rocksalt indium(III) phosphide [Fm-3m] (-2.25% [111] uniaxial strain) was studied in LDA, where its lowest zone-centre optic mode frequency (negative when imaginary) equals 178.4 1/cm.

Within HISS, Hf4Ni4AlGaSb2 [I-4] is found to have a shear sound speed (polycrystalline) of 3.041 km/s and a Debye characteristic temperature from elastic data of 386.0 K.

Within PBEsol, SrRu2S4O2 [C2] (-1% biaxial strain parallel to (001)) is found to have a density of states within about 0.2 eV of the Fermi energy of 0.496 states/eV per atom, a strain-induced change in total energy of 1.841 meV per atom and an average in-plane stress (tensile positive) of -1.578 GPa.

TaIrGe [F-43m] (+1% biaxial strain parallel to (110)) was studied in HISS, where its computed band-gap energy equals 1.9 eV. As measured, unstrained TaIrGe (cubic half-Heusler (LiAlSi-type), F-43m) has a band gap of 1.64 eV (ceramic, 300 K, UV-vis diffuse reflectance).

Within PBEsol+SOC, As3BN4 [P-43m] is found to have an atomic volume of 12 A^3/atom.

CaGaAsO [P6_3mc] was studied in PBEsol, where its atomic volume equals 19 A^3/atom.

InGaSTe [P-3m1] (-1.5% biaxial strain parallel to (0001)) was studied in HSE06+D3(BJ), where its atomic volume equals 26 A^3/atom.

Within PET-OMat-S (machine-learned potential), Ga3Al2AsSb4 [Imm2] (+1.5% uniaxial strain along [010]) is found to have a lowest zone-centre optic mode frequency (negative when imaginary) of 45.21 1/cm.

Cs2RuBr5Cl [I4mm] was studied in r2SCAN, where its ΔH_f equals -1.4 eV per atom.

Within GFN1-xTB (tight binding), Si2CN4 [Aea2] is found to have a computed band-gap energy of 3.8 eV.

Within r2SCAN, RbKF2 [Fm-3m] is found to have a lowest zone-centre optic mode frequency (negative when imaginary) of 131.6 1/cm.

Within HSE06, PbBi2HfO6 [R3] is found to have an atomic volume of 16 A^3/atom.

AgLaY [Cmcm] was studied in PET-MAD-S 1.6 (machine-learned potential), where its atomic volume equals 29 A^3/atom.

YPdP [F-43m] was studied in PBEsol (remark: doubtful), where its effective mass of electrons equals 0.40 m_0.

Within r2SCAN, double perovskite K2LiAlH6 (pressurized to 1.5 GPa) is found to have a computed minimum direct energy gap of 3.740 eV.

Sr2PdPt [R3m] (on the lattice of Sr2PdCu) was studied in vdW-DF-cx, where its density of states within about 0.2 eV of the Fermi energy equals 0.629 states/eV per atom and its average Fermi velocity equals 2.639 10⁵ m/s.